{"compound": "BaMg2As2", "space_group": "C2/m", "method": "LDA", "volume per atom [A^3/atom]": 26}
{"compound": "Al₂YScN₄", "space_group": "R3m", "method": "PET-OMat-S (machine-learned potential)", "volume per atom [A^3/atom]": 11}
{"compound": "zinc-blende CdSe", "space_group": "F-43m", "method": "vdW-DF-cx", "volume per atom [A^3/atom]": 29, "measured": "CdSe (P63mc): volume 28.05 Å³/atom (diffraction)"}
{"compound": "L11 AgPt", "method": "r²SCAN", "volume per atom [A^3/atom]": 16}
{"compound": "wurtzite CdTe", "space_group": "P63mc", "method": "r²SCAN", "volume per atom [A^3/atom]": 35, "measured": "CdTe (F-43m): volume 34.01 Å³/atom (diffraction)"}
{"compound": "MgZnSe2", "space_group": "P3m1", "system": "-1% biaxial strain in the (0001) plane", "method": "PET-MAD-S 1.6+D3(BJ) (machine-learned potential)", "volume per atom [A^3/atom]": 24}
{"compound": "NaCl-type YSe", "system": "-2% biaxial strain in the (001) plane", "method": "r²SCAN", "volume per atom [A^3/atom]": 23, "measured": "unstrained YSe (Fm-3m): volume 23.76 Å³/atom (diffraction)"}
{"compound": "wurtzite ZnO", "space_group": "P63mc", "system": "+0.75% biaxial strain in the (0001) plane", "method": "PET-OMat-S+D3(BJ) (machine-learned potential)", "volume per atom [A^3/atom]": 12, "measured": "unstrained ZnO (P63mc): volume 11.90 Å³/atom (298 K, diffraction)"}
{"compound": "diamond-cubic Ge", "space_group": "Fd-3m", "system": "at 4 GPa", "method": "LDA", "volume per atom [A^3/atom]": 22, "measured": "Ge (Fd-3m) at ambient pressure: volume 22.63 Å³/atom (diffraction)"}
{"compound": "HgPb₂Te₃", "space_group": "P3̄m1", "method": "PET-OMat-S (machine-learned potential)", "volume per atom [A^3/atom]": 33}
{"compound": "Pt", "space_group": "Fm-3m", "method": "GGA-PBEsol", "volume per atom [A^3/atom]": 15, "measured": "volume 15.08 Å³/atom (diffraction)"}
{"compound": "beta-cristobalite SiO₂", "space_group": "I4̄2d", "system": "-1.5% biaxial strain in the (001) plane", "method": "r²SCAN", "volume per atom [A^3/atom]": 15, "measured": "unstrained SiO2 (P3221): volume 12.55 Å³/atom (diffraction)"}
{"compound": "rock salt LiBr", "space_group": "Fm3̄m", "method": "rSCAN", "volume per atom [A^3/atom]": 21, "measured": "volume 20.81 Å³/atom (diffraction)"}
{"compound": "cubic Laves phase Al₂Lu", "space_group": "Fd3̄m", "method": "GGA-PBEsol", "volume per atom [A^3/atom]": 19}
{"compound": "In2AlN3", "space_group": "P3m1", "method": "PET-OMAD-S (machine-learned potential)", "volume per atom [A^3/atom]": 14}
{"compound": "Cu₃Ni", "space_group": "P4/mmm", "method": "LDA", "volume per atom [A^3/atom]": 11}
{"compound": "otavite (CdCO₃)", "space_group": "R3̄c", "method": "GGA-PBEsol", "volume per atom [A^3/atom]": 11, "measured": "volume 11.39 Å³/atom (diffraction)"}
{"compound": "RuMo", "space_group": "P-3m1", "method": "PET-OMAD-S (machine-learned potential)", "volume per atom [A^3/atom]": 14}
{"compound": "clausthalite (PbSe)", "system": "at 6 GPa", "method": "SCAN", "volume per atom [A^3/atom]": 27, "measured": "PbSe (Fm-3m) at ambient pressure: volume 28.67 Å³/atom (298 K, diffraction)"}
{"compound": "AgAl", "space_group": "P-3m1", "method": "PET-OMAD-S (machine-learned potential)", "volume per atom [A^3/atom]": 16, "measured": "AgAl (R-3m): volume 17.18 Å³/atom (diffraction)"}
{"compound": "Pb₃Na", "space_group": "Pm3̄m", "method": "GGA-PBE", "volume per atom [A^3/atom]": 30, "measured": "volume 29.13 Å³/atom (diffraction)"}
{"compound": "MoRuTi₂", "space_group": "P4/mmm", "method": "LDA", "volume per atom [A^3/atom]": 14}
{"compound": "gamma''-Ni₃Nb", "method": "LDA", "volume per atom [A^3/atom]": 12, "measured": "volume 12.14 Å³/atom (diffraction)"}
{"compound": "Os", "space_group": "P6₃/mmc", "system": "at 4.5 GPa", "method": "GGA-PBE", "volume per atom [A^3/atom]": 14, "measured": "Os (P63/mmc) at ambient pressure: volume 13.99 Å³/atom (diffraction)"}